First-principles data

Calculations on SnGe4Se4Te (space group R3m) (+1.5% biaxial strain in the (0001) plane, other dimensions held) with SevenNet-l3i5 (machine-learned potential) (remark: without LO-TO splitting) yield a highest-frequency Γ mode without LO–TO splitting of 189 cm-1.

Calculations on Co7Al (space group Fm-3m) with PBEsol (remark: without LO-TO splitting) yield a highest-frequency Γ mode without LO–TO splitting of 387 cm-1.

Calculations on SnSi7 (space group Pmm2) (P = 1.5 GPa) with r2SCAN (remark: without LO-TO splitting) yield a highest-frequency Γ mode without LO–TO splitting of 513 cm-1.

Calculations on CdBi3N (space group Pm-3m) with HSE06 (remark: without LO-TO splitting) yield a highest-frequency Γ mode without LO–TO splitting of 80 cm-1.

Calculations on LaTiNi2Zn (space group I-4m2) with HSE06 (remark: without LO-TO splitting) yield a highest-frequency Γ mode without LO–TO splitting of 224 cm-1.

With optB88-vdW, we obtain for 1T-SnSe2 (space group P-3m1) (remark: without LO-TO splitting) a highest-frequency Γ mode without LO–TO splitting of 226 cm-1.

With PET-OMat-S (machine-learned potential), we obtain for LaRh2P2 (space group I4/mmm) (remark: without LO-TO splitting) a highest-frequency Γ mode without LO–TO splitting of 332 cm-1.

With PBEsol, we obtain for HfPd3 (space group Pm-3m) (remark: without LO-TO splitting) a highest-frequency Γ mode without LO–TO splitting of 205 cm-1.

Calculations on Na2TlPBr6 (space group R-3) with r2SCAN (remark: without LO-TO splitting) yield a highest-frequency Γ mode without LO–TO splitting of 255 cm-1.

With PET-OMat-S (machine-learned potential), we obtain for Cd2Hg2ZnSe5 (space group R3m) ((10-10) biaxial strain, ε = +1.2%) (remark: without LO-TO splitting) a highest-frequency Γ mode without LO–TO splitting of 199 cm-1.

With PBEsol, we obtain for NiCuAl2 (space group P-6m2) (remark: without LO-TO splitting) a highest-frequency Γ mode without LO–TO splitting of 349 cm-1.

With r2SCAN, we obtain for FrCs2I3Br6 (space group C2/m) (on the lattice of FrCs2I3Cl6) (remark: without LO-TO splitting) a highest-frequency Γ mode without LO–TO splitting of 185 cm-1.

With r2SCAN, we obtain for IGZO (space group R3m) (uniaxial [1-100] strain of -1.5%) (remark: without LO-TO splitting) a highest-frequency Γ mode without LO–TO splitting of 649 cm-1.

Calculations on EuGe2-type barium disilicide ((10-10) biaxial strain, ε = -1.5%) with PBEsol (remark: without LO-TO splitting) yield a highest-frequency Γ mode without LO–TO splitting of 431 cm-1. When BaSi2 (orthorhombic, Pnma) is measured, the highest zone-centre phonon is 486 cm⁻¹ (film, Raman microscopy).

With HSE06, we obtain for Pb5Si2C (space group Cmm2) (remark: without LO-TO splitting) a highest-frequency Γ mode without LO–TO splitting of 951 cm-1.

Calculations on Rb2PtSe2 (space group Immm) ((100) biaxial strain, ε = +2.4%) with HSE06 (remark: without LO-TO splitting) yield a highest-frequency Γ mode without LO–TO splitting of 217 cm-1.